* D022 Pt3V (space group I4/mmm, #139), +3% (100) biaxial strain: HSE06 hybrid DFT volume 15.0 Å³ per atom [measured: unstrained Pt3V (I4/mmm): volume 14.36 Å³/atom (diffraction)]
* wulfenite (PbMoO4) (space group I41/a): PET-OMat-S (machine-learned potential) volume 15.5 Å³ per atom [measured: volume 14.88 Å³/atom (diffraction)]
* Ge4C (space group R3m, #160), +1% (0001) biaxial strain: HSE06 hybrid DFT volume 18.7 Å³ per atom
* HfSc2MgO6 (space group R-3, #148): DFT (PBEsol) volume 12.0 Å³ per atom
* ilmenite-type nickel titanium oxide, +3% [1-100] uniaxial strain: r2SCAN meta-GGA (remark: not the ground state) volume 10.1 Å³ per atom [measured: unstrained NiTiO3 (R-3): volume 10.08 Å³/atom (diffraction)]
* Al3GaN3P (space group Amm2, #38): ωB97X (remark: doubtful: the cell isn't fully relaxed) volume 12.8 Å³ per atom
* Sn2Cd3BaO8 (space group Pm, #6): r2SCAN meta-GGA volume 13.7 Å³ per atom
* GaRbSbH (space group P3m1, #156): SevenNet-0+D3(BJ) (machine-learned potential) volume 26.5 Å³ per atom
* W4S2TeSe5 (space group Cm, #8): optB88-vdW volume 21.4 Å³ per atom
* TlAgGeF6 (space group P312, #149): DFT (PBEsol) volume 17.9 Å³ per atom
* AlSiCN (space group P3m1, #156), -1.6% [11-20] uniaxial strain: DFT (PBEsol) volume 10.3 Å³ per atom
* TlRbTeSe4 (space group Cm, #8): MACE-MPA-0 (machine-learned potential) volume 33.0 Å³ per atom
* TaBiBa2O6 (space group C2/m, #12), +2% [001] uniaxial strain: BEEF-vdW volume 16.4 Å³ per atom
* Ga2NSb (space group Pmc2_1, #26), +2.4% [100] uniaxial strain: PET-OMat-S (machine-learned potential) volume 19.4 Å³ per atom
* Zn2Cd3Se2Te3 (space group Imm2, #44), +2% (010) biaxial strain: HSE06 hybrid DFT volume 30.8 Å³ per atom
* GaV (space group Cmcm, #63): BEEF-vdW volume 14.3 Å³ per atom